Computed values

According to rVV10, calcium metagermanate perovskite (No. 62) has an elastic constant C33 of 279 GPa, an elastic constant C44 of 104 GPa and an elastic constant C66 of 124 GPa. In experiments on Ti2Ga (P63/mmc), a = 4.51, c = 5.5 Å (Ni2In type, approximate composition, X-ray diffraction). At the PBE0 level, Ti₂Ga (No. 194) shows a lattice constant a of 4.519 Å and a lattice constant c of 5.489 Å. When Ga4SnSe7 (Pc) is measured, the band gap is 2.55 eV. At the B3LYP level, Ga₄SnSe₇ (No. 7) (geometry: r2SCAN-rVV10) shows a computed band gap of 2.93 eV. At the optB86b-vdW level, dicalcium cuprate (No. 71) shows a bulk modulus of 120 GPa. Experimentally, BAs (F-43m) has a bulk modulus of 148 GPa (cubic). At the HSE06+D3 level, cubic BAs (F-43m) shows a bulk modulus of 154 GPa. As measured, Co2TiGa (Fm-3m) has a formation enthalpy of -216.8 kJ/mol (powder, 298 K, high-temperature direct synthesis calorimetry). According to RPBE, Co₂TiGa (No. 225) has a formation energy of -0.48 eV/atom. Experimentally, EuS (Fm-3m) has a saturation moment per atom of 3.44 μB (rock-salt). At the BLYP level, rock-salt europium sulphide shows a magnetic moment of 3.50 μB/atom. As measured, InSb2Se4Br (C2/m) has a volume of 27.35 Å³/atom (293 K, diffraction). At the r²SCAN+D4 level, InSb₂Se₄Br (No. 12) shows a volume of 28.0 Å³/atom. In experiments on RbF (Fm-3m), the volume is 22.43 Å³/atom (diffraction). According to MS2, rock-salt RbF (Fm-3m) has a volume of 22.3 Å³/atom. At the SCAN level, CsLu₇S₁₁ (No. 64) shows a formation energy of -2.28 eV/atom. In experiments on Li2In2GeSe6 (Cc), the band gap is 2.3 eV (powder). At the B3LYP level, Li2In2GeSe6 (Cc) (on the r2SCAN+rVV10 structure) shows a computed least direct gap of 2.52 eV. Experiment gives YFeO3 (Pnma) a band gap of 2.6 eV. At the HSE06 level, orthorhombic YFO (lattice parameters and atomic positions from r2SCAN+U) shows a computed band gap of 3.66 eV. At the r²SCAN+rVV10 level, CoCO3 (R-3c) shows an elastic constant C33 of 168 GPa, an elastic constant C44 of 57.9 GPa and an elastic constant C66 of 76.0 GPa. At the r2SCAN level, Hg3AsS4Br (P63mc) shows a volume of 26.1 Å³/atom. As measured, Ca4Al6WO16 (I-43m) has a volume of 14.85 Å³/atom (diffraction). According to PBEsol, Ca4Al6WO16 (I-43m) has a volume of 15.2 Å³/atom. According to HSE06+D3, filled skutterudite CeRu₄P₁₂ has a volume of 14.7 Å³/atom.